Crystal & Symmetry & Case & Theory & Remark & Result & measured \\
\hline
CaSi6N8 & Imm2 & - & r2SCAN & - & calculated VBM–CBM gap 3.70 eV & - \\
Ba5In4Te4S7 & Imm2 & - & r2SCAN & - & incompressibility 34 GPa & - \\
CuVO(SeO3)2 & P2_1/c, #14 & - & r²SCAN+U & - & incompressibility 30 GPa & - \\
Sc9Ni5Ge8 & Immm, #71 & - & r2SCAN & - & net magnetic moment μ 0.00 Bohr magnetons per atom & - \\
Ti3SnO8 & Cmmm & gap: G0W0 & the Bethe-Salpeter equation (on r²SCAN's bands) & - & Bethe-Salpeter binding energy Eb of the first singlet exciton 0.304 eV; offset above S1 of the lowest singlet exciton that is not optically dark 206 meV; E(S1) − E(T1) 11.9 meV & - \\
Ac4Ir2I & R-3m & - & r²SCAN+D4 & - & incompressibility 35 GPa & - \\
MgCd2Te3 & Cmc21 & - & HSE06 & - & calculated VBM–CBM gap 2.13 eV & - \\
Li2HgSnSe4 & I-42m, #121 & - & r²SCAN+rVV10, averaged at 300 K & - & average hole effective mass 0.84 m0 & - \\
Cu2Mg3(AsO4)4 & P1, #1 & - & r²SCAN+U & - & shear modulus 32 GPa; E 80 GPa & - \\
KAuSe2(110) slab & P4/mbm, #127 & - & r²SCAN+rVV10 & - & surface energy σ 0.37 J/m² & - \\
Ta5W4(211) slab & I4/mmm, #139 & - & r2SCAN & - & surface energy σ 3.32 J/m² & - \\
luzonite-type In3GaAs4 & P-43m & (100) surface & r²SCAN+rVV10 & - & surface energy σ 0.91 J/m² & - \\
Y5Al2O2 & Imma, #74 & - & PBEsol & - & shear modulus 34 GPa; E 88 GPa & - \\
Gd3InN & Pm-3m, #221 & - & r2SCAN & - & theoretical density 8.60 g/cm^3; E_hull (compound itself excluded from the hull) -76 meV/atom; E_coh 4.93 eV per atom; Fermi-level density of states 0.31 per eV per atom & - \\
Cu2TeSe2 & C2/m & (11-1) surface & r²SCAN+rVV10 & perhaps lowered by a distortion & surface energy σ 0.15 J/m² & - \\
orthorhombic Bi2SiO5 & Cmc2_1, #36 & temperature: 300, mass of: Si, mass: 72.6 & Boltzmann equation in the hybrid HSE06, with Si's mass set to 72.6 & - & average κL at 300 K (HSE06 BTE, one element's mass modified) 1.74 W/m·K; maximum directional κ_lat at T = 300 K from the phonon BTE with HSE06 force constants and an artificial mass for one element 2.64 W/m·K; lowest directional κL at 300 K from the HSE06 phonon Boltzmann transport equation with one element's mass modified 1.09 W/m·K; HSE06 BTE anisotropy factor of κ_lat (max/min over directions) at T = 300 K with the mass of one atomic species changed 2.42; directionally averaged lattice thermal conductivity of the isotopically pure crystal at 300 K from the Boltzmann transport equation using HSE06, with an altered atomic mass for one element 1.74 W/m·K; mean relative phonon linewidth at 300 K (BTE, HSE06, one element's mass changed) 4.47 % & - \\
BaNiF4(010) slab & Cmc2_1, #36 & - & r²SCAN+U & - & ionization potential 7.51 eV & - \\
VB & Pnma, #62 & - & r2SCAN & - & mean atomic volume 9.0 Å³/atom & VB (Cmcm): volume = 9.43 Å³/atom (diffraction) \\
AlTi3N4 & Pm-3m, #221 & - & r2SCAN & - & superconducting gap variation across the Fermi surface (r2SCAN, SOC-corrected where applicable) 96 %; clean-limit λL (r2SCAN, SOC-corrected where applicable) 39 nm; intrinsic coherence length ξ0 (r²SCAN, SOC-corrected where applicable) 52 nm; product λ⟨ω²⟩ of EPC constant and mean square phonon frequency in r2SCAN, with any SOC correction 1119 meV²; electron-phonon-coupling-weighted log-average phonon energy 30.6 meV & - \\
Mg2Pd3In(01-12) slab & R-3m, #166 & - & r2SCAN & - & surface energy σ 1.07 J/m² & - \\
Sr3VO6 & Cmc21 & - & r2SCAN & - & net magnetic moment μ 0.00 Bohr magnetons per atom & - \\
MgCN2 & R-3m, #166 & temperature: 300 & HSE06 & - & c-axis κl at T = 300 K obtained by solving the BTE at the HSE06 level 25.84 W/m·K & - \\
corundum-type Ti2O3 & R-3c & temperature: 300 & Boltzmann equation in the hybrid HSE06 & - & average κL at 300 K (HSE06, BTE) 20.49 W/m·K; κL along the lowest-κ direction at 300 K (HSE06, BTE) 18.91 W/m·K; κL anisotropy (max/min) at 300 K from the HSE06 phonon BTE 1.25; average fractional linewidth Γ/ω at T = 300 K from the HSE06 phonon BTE 0.95 %; relative weight of the Wigner coherence term in κ_lat at 300 K (BTE with the HSE06 hybrid functional) 1.65 % & thermal conductivity = 4.4 W/(m K) (corundum type, 298 K, lattice part) \\
La5Pb3C & P6_3/mcm, #193 & - & r2SCAN & the magnetic order is undecided & net magnetic moment μ 0.12 Bohr magnetons per atom & - \\
ErZnAsO & P4/nmm, #129 & - & a model fitted to full electron-phonon transport (PBEsol, on bands fitted to HSE06's) & - & peak directionally averaged thermoelectric power factor for electrons, predicted by a model fit to full matrix elements 4.1 μW/(cm K²) & - \\
Ti2SnO6 & P-31m, #162 & - & r2SCAN & - & electronic part of the relative permittivity (εel) 5.65; min. optical phonon freq. (Γ point) -23 1/cm; highest zone-centre phonon wavenumber with the longitudinal-optical (LO) correction 768 1/cm & - \\
CdIn2GeN4 & I-42m & - & r2SCAN & - & incompressibility 150 GPa & - \\
Tb7Se8 & Fm-3m & - & Meep, on r²SCAN & - & wire grid polarizer contrast ratio at 365 nm 8.0 dB; wire-grid polarizer transmittance at 365 nm 79 % & - \\
Al4Se3 & Pnnm & (011) surface & r²SCAN+rVV10 & - & surface energy σ 0.32 J/m² & - \\
CdMnGa4S8 & P-4, #81 & - & r²SCAN+rVV10 & - & heat of formation -0.88 eV per atom & - \\
La2UTc2(001) slab & P4/mbm, #127 & - & r²SCAN+rVV10 & perhaps lowered by a distortion & surface energy σ 1.45 J/m² & - \\
LaMo2O6 & P21 & - & derived from Berry phases for the Born charges (r²SCAN+U) & - & largest principal component of the Born dynamical charge on molybdenum 7.38 e & - \\